DFT results

compound & symmetry & case & method & remark & result & experiment \\
\hline
lanthanum aluminium oxide & P2$_{1}$/m & - & GAM & - & volume 14.5 Å³/atom & LaAlO3 (Pm-3m): volume 11.11 Å³/atom (diffraction) \\
ordered LaCuAs$_{0.75}$P$_{0.25}$ & Imm2 & 6 GPa & r²SCAN & - & density of states within about 0.4 eV of the Fermi level 0.582 states/eV per atom & - \\
D019 Ti$_{3}$In & - & +1% strain applied along the [1$\bar{1}$00] axis & AM05 & - & density of states within about 0.2 eV of the Fermi level 0.996 states/eV per atom & - \\
TaMoCN & P3m1 & under biaxial strain of -1% in the (0001) plane & GGA-PBEsol & - & density of states within about 0.4 eV of the Fermi level 0.366 states/eV per atom; energy relative to the unstrained cell 5.022 meV/atom; mean in-plane stress, positive in tension -7.623 GPa & - \\
bismuth diselenide & C2/m & - & GAM & - & theoretical band gap 0.85 eV & - \\
RbIn3I4 & Cmmm & - & HSE & - & elastic Debye temperature 105.2 K & - \\
SnSSe & P2 & - & r²SCAN & doubtful: it includes the strain energy of another functional's geometry & energy of formation -0.39 eV/atom & - \\
CdZn3S2Se2 & Pmm2 & - & HSE & - & lattice constant a 3.992 Å; lattice constant b 4.012 Å; lattice constant c 11.41 Å; density 4.823 g/cm³; mean distance to the nearest neighbour 2.427 Å & - \\
Cs$_{3}$RhF$_{6}$ & Fm$\bar{3}$m & - & r²SCAN & - & theoretical smallest direct gap 2.819 eV & - \\
NCl & Fm-3m & - & RPA@r2SCAN & doubtful: it includes the strain energy of another functional's geometry & energy of formation 2.63 eV/atom & - \\
Ga$_{3}$B$_{3}$N$_{4}$P$_{2}$ & P3m1 & - & r2SCAN+rVV10 & - & volume 11.1 Å³/atom & - \\
TiWInC & P63mc & - & r²SCAN & - & energy of formation -0.42 eV/atom & - \\
ordered In$_{0.25}$Al$_{0.75}$N & R3m & - & PET-OMAD-S (machine-learned potential) & - & shear modulus (Hill average) 91.61 GPa; Young's modulus (Hill average) 233.9 GPa; elastic constant C11 313.7 GPa; elastic constant C12 110.5 GPa; elastic constant C13 84.66 GPa; elastic constant C33 388.6 GPa & - \\
AgBa₂CuF₂Te₂ & P-4m2 & - & HSE & - & lattice constant a 4.494 Å; lattice constant c 9.626 Å; density 6.314 g/cm³; mean distance to the nearest neighbour 2.738 Å & - \\
BaCaRu2O6 & P3m1 & - & TPSS & - & density of states within about 0.2 eV of the Fermi level 0.680 states/eV per atom & - \\
CuAl2PSe2 & I-4m2 & - & MS-B86bl & - & theoretical smallest direct gap 1.246 eV & - \\
Nb$_{2}$W$_{4}$Mo$_{3}$ & P$\bar{3}$m1 & - & r²SCAN & - & lattice constant a 4.512 Å; lattice constant c 8.294 Å; density 13.73 g/cm³; mean distance to the nearest neighbour 2.743 Å & - \\
Zr$_{5}$IrIn$_{4}$ & P4/mmm & - & r²SCAN & - & volume 21.1 Å³/atom & - \\
Sr2Pt & R-3m & - & HSE & - & theoretical band gap 0.00 eV & - \\
ScVO$_{3}$ & Pnma & - & r²SCAN & - & largest spin moment on one atom 1.591 μB & - \\
BaSrGeAs$_{2}$ & P2$_{1}$ & under biaxial strain of +1.5% in the (001) plane, other dimensions fixed & GGA-PBEsol & - & hole mass (harmonic mean over directions) 0.685 m_e; energy relative to the unstrained cell 3.605 meV/atom; mean in-plane stress, positive in tension 1.351 GPa & - \\
ZnMnSi & P4/nmm & - & SevenNet-0 (machine-learned potential) & not the ground state; without LO-TO splitting & top optical phonon 357 cm-1 & - \\
SrCuSF & P4/nmm & - & HSE & - & theoretical band gap 2.83 eV & band gap 3.1 eV \\
CsUAuTe$_{3}$ & Cmcm & - & GGA-PBEsol & - & theoretical band gap 0.00 eV & - \\